With DFT (PBE), we obtain for N4OTi5 in No. 139 a crystal density of 5.37 g cm⁻³, a cohesive energy of the solid of 6.91 eV atom⁻¹ and a N(EF) of 0.45 per eV per atom. Calculations on MoSbTcU in No. 216 with DFT (PBE) yield a net magnetization of 0.00 Bohr magnetons per atom. With r2SCAN meta-GGA, we obtain for IrZr in No. 62 an E_f of -0.95 eV atom⁻¹. With r2SCAN+rVV10, we obtain for actinium oxybromide in No. 129 a mean atomic volume of 23.0 Å³ per atom. Experiment gives it a volume of 22.62 Å³/atom (diffraction). With r2SCAN meta-GGA, we obtain for Br6CeCs2 in No. 225 a crystal density of 4.19 g cm⁻³, a formation energy with respect to competing phases of -58 meV atom⁻¹ and a cohesive energy of the solid of 3.48 eV atom⁻¹. Calculations on As2BeFeV2 in No. 115 with r2SCAN+rVV10 yield a largest atom-resolved magnetic moment of 1.80 Bohr magnetons, a net magnetization of 0.14 T, an abs((N_↑ − N_↓)/(N_↑ + N_↓)) at EF of 10 % and an energy advantage of parallel spin alignment over the best alternative arrangement of -94 meV per magnetic atom. With r2SCAN+rVV10, we obtain for H4K2Na2Pd in No. 63 a net magnetization of 0.00 Bohr magnetons per atom. With G0W0@HSE06, we obtain for PdF2-type cobaltous fluoride a smallest direct QP gap between same-spin bands from one-shot GW on HSE06 of 7.33 eV, a splitting between majority- and minority-spin conduction band edges in HSE06-based G0W0 of 0.00 eV, a bandgap from single-shot GW on top of HSE06 of 7.33 eV and a VBM spin splitting (G0W0, HSE06 starting point) of 0.00 eV. Calculations on AsAuO3 in No. 12 with HSE06 hybrid DFT yield a net magnetization of 0.00 Bohr magnetons per atom. With r2SCAN+U, we obtain for SrNi2F6 in Fm-3m a net magnetization of 0.00 Bohr magnetons per atom. With r2SCAN meta-GGA, we obtain for Hg2Th in No. 194 a crystal density of 13.55 g cm⁻³, a formation energy with respect to competing phases of -62 meV atom⁻¹, a cohesive energy of the solid of 2.65 eV atom⁻¹ and a N(EF) of 0.26 per eV per atom. With r2SCAN meta-GGA, we obtain for BC3Lu3 in No. 123 a net magnetization of 0.00 Bohr magnetons per atom. Calculations on CaCo2NiB2 in Cmmm (no spin) with r2SCAN meta-GGA yield an E_f of -0.26 eV atom⁻¹. With r2SCAN meta-GGA, we obtain for CuNiZn2 in No. 225 a mean atomic volume of 12.0 Å³ per atom. Calculations on Li2Mg3Mn2N4 in No. 25 with HSE06 hybrid DFT yield a calculated band gap of 1.26 eV. Calculations on K4WO4Te in P3m1 with r2SCAN+rVV10 yield an E_f of -1.98 eV atom⁻¹.